Computed values

When NaK<sub>2</sub>OBr (P4/mmm) is calculated with r²SCAN, the shear elastic modulus is 17 GPa and the elastic modulus (E) is 42 GPa.
We ran r²SCAN on monoclinic NaAl$_{3}$Si$_{3}$O$_{11}$ (Cc) and found that its E$_{f}$ is -3.06 eV/atom.
When monoclinic Na$_{2}$GeS$_{3}$ (P2$_{1}$/c) is calculated with HSE06, with r²SCAN's spin-orbit correction, the calculated bandgap of the PV cell absorber is 3.68 eV.
When hexagonal SrPdSb (P$\bar{6}$m2) is calculated with r²SCAN+rVV10, the calculated bandgap energy is 0.00 eV.
When hexagonal Ca$_{5}$Sb$_{3}$Cl (P6$_{3}$/mcm) is calculated with r²SCAN+rVV10, the total magnetic moment per atom is 0.00 μ_B/atom.
We ran AFQMC on cohesion (with the RPA's size correction) on MgPt3O6 (Cmmm) and found that its E$_{coh}$ (AFQMC) is 4.683 eV/atom and its correlation share of E$_{coh}$ is 59 %.
When the (01$\bar{1}$8) surface plane of rhombohedral Sb$_{8}$Se$_{3}$ (R$\bar{3}$m) is calculated with r²SCAN+D4 (remark: perhaps lowered by a distortion), the surface energy per unit area is 0.46 J m-2.
When tetragonal Ca(PF$_{6}$)$_{2}$ (calcium hexafluorophosphate) (P$\bar{4}$m2) is calculated with derived from diffusion Monte Carlo on cohesion (with LDA's fixed nodes) and from the RPA on formation and cohesion (on r²SCAN's orbitals), the RPA underestimate of E$_{coh}$ is 0.30 eV/atom.
When V5Ge2B (I4/mcm) is calculated with r²SCAN+DMFT at 600 K with a fixed double counting, paramagnetic, the paramagnetic DMFT band gap is 0.0 eV, the m*/m$_{band}$ (DMFT) is 1.22, the Sommerfeld coefficient γ per formula unit from DMFT is 13.9 mJ/(mol K²), the largest single-axis instantaneous local moment from dynamical mean-field theory is 1.82 μ_B and the largest long-lived local moment of the paramagnet along a single axis from dynamical mean-field theory is 0.17 μ_B.
When rhombohedral Zr$_{2}$B (R$\bar{3}$m) is calculated with r²SCAN (remark: the magnetic order is undecided), the total magnetic moment per atom is 0.00 μ_B/atom.
We ran r²SCAN on SrNb4O6 (P4/mmm) and found that its total magnetic moment per atom is 0.00 μ_B/atom.
We ran r²SCAN+rVV10 on trigonal MgZn$_{4}$S$_{5}$ (P3m1) and found that its crystallographic density D$_{x}$ is 3.71 g cm⁻³, its decomposition energy (negative if stable) is 23 meV/atom and its atomisation energy per atom is 3.48 eV/atom.
Experimentally, CaTe (Fm-3m) has a bulk modulus of 41.8 GPa (high-pressure X-ray diffraction). When rock salt calcium telluride (Fm$\bar{3}$m) is calculated with r²SCAN, the K$_{0}$ is 40 GPa.
When CrGeO4 (I41md) (double counting: following, kelvin: 300) is calculated with PBEsol+DMFT at 300 K, paramagnetic, the paramagnetic DMFT band gap is 0.0 eV, the largest long-lived local moment of the paramagnet along a single axis from dynamical mean-field theory is 2.00 μ_B and the largest single-axis instantaneous local moment from dynamical mean-field theory is 2.36 μ_B.
We ran r²SCAN on hexagonal ThAl$_{3}$ (P6$_{3}$/mmc) and found that its total magnetic moment per atom is 0.00 μ_B/atom.
When the (11$\bar{1}$) surface plane of monoclinic Rb$_{3}$DyO$_{3}$ (C2/m) is calculated with r²SCAN+rVV10 (remark: 4f levels left out), the ionization potential (IP) is 3.15 eV.